When K4OBrI (space group I4mm) is calculated with SevenNet-l3i5 (machine-learned potential), the G_VRH is 4.35 GPa, the E_VRH is 11.80 GPa, the stiffness matrix element C11 is 27.00 GPa, the stiffness matrix element C12 is 6.49 GPa, the stiffness matrix element C13 is 7.28 GPa and the stiffness matrix element C33 is 27.21 GPa.

When trigonal Ta2Te3Se (space group No. 164) is calculated with HSEsol (remark: doubtful: it includes the strain energy of another functional's geometry), the mixing enthalpy with respect to P-3m1 TaSe2 and P-3m1 TaTe2 is 5.342 meV per atom.

We ran optB88-vdW on AuMg4 (space group I4/mmm) (remark: without LO-TO splitting) and found that its highest optical phonon frequency at Γ is 261 1/cm.

We ran HSE06 hybrid DFT on tetragonal magnesium germanium diphosphide (space group No. 122) and found that its computed VBM–CBM gap is 2.1 eV. Experimentally, MgGeP2 (sphalerite, F-43m) has a band gap of 2.0 eV.

When Ag3AsO4 (space group P-43n) (+1% biaxial strain in the (001) plane) is calculated with PET-OMAD-S (machine-learned potential), the mean atomic volume is 14 Å^3/atom. As measured, unstrained Ag3AsO4 (P-43n) has a volume of 14.31 Å³/atom (diffraction).

We ran TPSS on monoclinic NbW4Mo (space group No. 12) (-3% uniaxial strain along [010]) and found that its near-Fermi-level density of states (DOS, window half-width ≈ 0.2 eV) is 0.406 states/eV per atom.

When tetragonal BaAl3Si (space group No. 107) is calculated with HSE06 hybrid DFT, the incompressibility is 59 GPa.

We ran HISS+SOC on monoclinic InGa2Te2Se (space group No. 8) (+3% biaxial strain in the (001) plane) and found that its computed smallest direct gap is 1.827 eV.

We ran GAM on tetragonal Ti3Pt4 (space group No. 139) and found that its lowest Γ-point phonon frequency excluding acoustic modes (imaginary reported as negative) is 69.92 1/cm.

We ran DFT-LDA on tetragonal CsRb3Te2 (space group No. 115) and found that its hole effective mass (harmonic mean over directions) is 1.944 m_e.

We ran HSE06 hybrid DFT on tetragonal NbMo2 (space group No. 123) (remark: doubtful) and found that its near-Fermi-level density of states (DOS, window half-width ≈ 0.2 eV) is 0.369 states/eV per atom.

We ran SCAN+rVV10 on trigonal Hf2TiSiC4 (space group No. 156) and found that its mean atomic volume is 14 Å^3/atom.